According to PBE0@PBE, MgZnSn$_2$O$_6$ (R3, No. 146) (+1.5% biaxial strain in the (0001) plane) has a computed lowest direct band-gap energy E$_{dir}$ of 4.480 eV.
At the PBE+SOC level, cubic AlSb (on the lattice of GaSb) shows a computed lowest direct band-gap energy E$_{dir}$ of 1.492 eV. In experiments on unstrained AlSb (F-43m), the smallest direct gap is 2.22 eV.
According to DFT-PBE, BaSrTi$_2$O$_6$ (P4/mmm, No. 123) (+1% uniaxial strain along [110]) has a computed lowest direct band-gap energy E$_{dir}$ of 1.865 eV. As measured, BaSrTi2O6 (alloy, Pm-3m) has a smallest direct gap of 3.96 eV (film, optical transmittance).
At the HSE06@PBE level, Li$_2$PbMgP$_2$O$_8$ (P$\bar{3}$, No. 147) (-1.6% uniaxial strain along [11-20]) shows a computed lowest direct band-gap energy E$_{dir}$ of 6.451 eV.
According to PBE+D4, KAlF4 (Cmmm) has a computed lowest direct band-gap energy E$_{dir}$ of 6.700 eV.
According to HSE06@PBE, a sheet of W2S3Se has a computed lowest direct band-gap energy E$_{dir}$ of 2.405 eV.
According to HSE06@PBE, InGaSe$_3$ (Cm, No. 8) has a computed lowest direct band-gap energy E$_{dir}$ of 1.195 eV.
According to PW91, a 2D sheet of BiSb$_3$S$_6$ has a computed lowest direct band-gap energy E$_{dir}$ of 1.053 eV.
At the HSE06@PBE level, NaAgClBr (R3m, No. 160) (+3% biaxial strain in the (0001) plane) shows a computed lowest direct band-gap energy E$_{dir}$ of 3.597 eV.
According to WC, a 2D sheet of Zn$_2$NCl has a computed lowest direct band-gap energy E$_{dir}$ of 0.464 eV.
At the HSEsol level, ordered Mo$_{0.75}$W$_{0.25}$S$_2$ (Imm2, No. 44) (+1.5% biaxial strain in the (010) plane) shows a computed lowest direct band-gap energy E$_{dir}$ of 1.943 eV.
At the LDA (VWN) level, PbSnBr4 (R-3m) shows a computed lowest direct band-gap energy E$_{dir}$ of 2.021 eV.
According to HSE06@PBE, fergusonite YNbO4 (C2/c) (+2.25% uniaxial strain along [001], other dimensions held) has a computed lowest direct band-gap energy E$_{dir}$ of 5.744 eV. Experimentally, YNbO4 (C2/c) has an optical gap of 4.4 eV (at an unstated temperature, from Tauc plots of transmittance, on a single crystal).
At the DFT-PBE level, Ru2GeSi (P21) (at 4.5 GPa) shows a computed lowest direct band-gap energy E$_{dir}$ of 0.309 eV. Experiment gives RuSi0.5Ge0.5 (alloy, P213) at ambient pressure a band gap of 0.2 eV (electrical transport).
At the HSE06@PBE level, AlGa3O6 (Cm) shows a computed lowest direct band-gap energy E$_{dir}$ of 4.663 eV. Measurements on Al0.5Ga1.5O3 (alloy, monoclinic beta, C2/m) find a band gap of 5.15 eV (film, XPS energy loss onset).
At the HSE06@PBE level, BaPbZr$_2$O$_6$ (Pmm2, No. 25) (+2% biaxial strain in the (001) plane) shows a computed lowest direct band-gap energy E$_{dir}$ of 4.666 eV.
According to SCAN, Li$_2$NaSb (Fm$\bar{3}$m, No. 225) (on the lattice of Li2NaBi) has a computed lowest direct band-gap energy E$_{dir}$ of 1.948 eV.
At the DFT-PBE level, NaLiTa$_2$O$_6$ (R3, No. 146) (+3% uniaxial strain along [1-100]) shows a computed lowest direct band-gap energy E$_{dir}$ of 3.265 eV.
According to HSE06@PBE, HfSSe (P3m1, No. 156) has a computed lowest direct band-gap energy E$_{dir}$ of 2.542 eV.
According to GW (G0W0 from PBE), ScAl3N4 (P3m1) has a computed lowest direct band-gap energy E$_{dir}$ of 4.430 eV.
At the HSE06@PBE level, AgSbS$_2$ (R$\bar{3}$, No. 148) shows a computed lowest direct band-gap energy E$_{dir}$ of 1.599 eV. When AgSbS2 (miargyrite, monoclinic, Cc) is measured, the band gap is 1.72 eV (powder, diffuse reflectance spectroscopy).
According to DFT-HSE06, CuGaAsBr (I2$_1$2$_1$2$_1$, No. 24) (+3.38% shear strain between [100] and [010]) has a computed lowest direct band-gap energy E$_{dir}$ of 1.089 eV.
According to WC, delafossite YCuO2 (R-3m) has a computed lowest direct band-gap energy E$_{dir}$ of 2.722 eV.
At the HSE06@PBE level, Sr2PbMgNb2O9 (P-3m1) (at 15 GPa) shows a computed lowest direct band-gap energy E$_{dir}$ of 5.082 eV.